ZrVN<sub>2</sub> (P-3m1) by DFT-PBEsol => c<sub>12</sub> 85.99 GPa, c<sub>13</sub> 217.7 GPa, c<sub>33</sub> 586.0 GPa, c<sub>44</sub> 177.5 GPa, maximum site-projected spin moment 0.136 μB, ν<sub>H</sub> 0.243
wurtzite InAs by DFT-PBE => average volume per atom 29.6 Å³/atom; vs lab value: InAs (F-43m): volume = 27.79 Å³/atom (diffraction)
V2Ir3Cu3 (P-4m2), at 10 GPa by DFT-PBEsol => electronic DOS in a window of about ±0.2 eV centered on the Fermi energy 0.963 states/eV per atom
B1 LaS, at 1 GPa by PET-MAD-S 1.6 (machine-learned potential) => average volume per atom 25.3 Å³/atom; vs lab value: LaS (Fm-3m) at ambient pressure: volume = 25.08 Å³/atom (diffraction)
Mg3SnZr2O9 (Cmmm), at 12 GPa by DFT-PBEsol => effective mass of electrons 0.35 m_0
TaWSSe<sub>3</sub> (Pm), +1.5% uniaxial strain along [100] by r2SCAN+D3(BJ) => average volume per atom 20.9 Å³/atom
TaVO<sub>5</sub> (P2<sub>1</sub>/m), at 4.5 GPa by r2SCAN+rVV10 => reciprocal of the direction-averaged inverse hole effective mass 2.412 m_0
CdI2-type SiS2 (P-3m1) by GW (G0W0 from PBE) => theoretical minimum direct energy gap 3.011 eV